Simulation summary

[PBEsol] CaHN (space group Ama2, No. 40): calculated band gap = 2.12 eV
[PBEsol] SrCaZnAs2 (space group Cmc21, No. 36): mean electron mass = 0.29 electron masses
[optB88-vdW] Ag (space group Fm-3m), +3% biaxial strain in the (111) plane: volume = 18.4 Å³ per atom [experimental value: unstrained Ag (Fm-3m): volume = 16.87 Å³/atom (diffraction)]
[r2SCAN] rock-salt indium nitride (remark: doubtful): lattice constant a = 4.655 Å, mean distance to the nearest neighbour = 2.328 Å
[r2SCAN] Pb2MgSSe2 (space group Imm2): hole mass (harmonic mean over directions) = 0.238 m_e
[PBEsol+SOC] Nb4Co3Ir5 (space group P2/m, No. 10): density of states within about 0.4 eV of the Fermi level = 1.296 states/eV per atom, largest spin moment on one atom = 0.609 μB, largest orbital moment on one atom, in size = 0.050 μB
[PET-OMAD-S (machine-learned potential)] luzonite-type InGa3N4: shear modulus (Hill average) = 82.47 GPa, Young's modulus (Hill average) = 212.1 GPa, highest zone-centre vibration of the computed cell = 646.7 cm⁻¹, energy of mixing from GaN and InN in the F-43m structure = 39.76 meV/atom, Poisson's ratio (Hill average) = 0.286, Vickers hardness (empirical estimate) = 12.45 GPa
[HSE06] Sc6NiRu2Ir3 (space group C2/m): density of states within about 0.4 eV of the Fermi level = 0.272 states/eV per atom
[PET-OMAD-S (machine-learned potential)] Ge5Si7 (space group P3m1): energy of formation = 0.01 eV per atom
[vdW-DF2] titanium monosulfide (space group P63/mmc, No. 194), applied [11-20]–[1-100] shear of +1.5% (remark: without LO-TO splitting): top optical phonon = 304 cm⁻¹
[r2SCAN] Ba2BiTaO6 (space group R-3), at 5 GPa: calculated band gap = 2.80 eV [experimental value: Ba2BiTaO6 (R-3): band gap = 3.2 eV (film, 40 nm, optical absorption)]
[rev-vdW-DF2] Pb3GeSi6 (space group R3m, No. 160): density of states within about 0.2 eV of the Fermi level = 0.123 states/eV per atom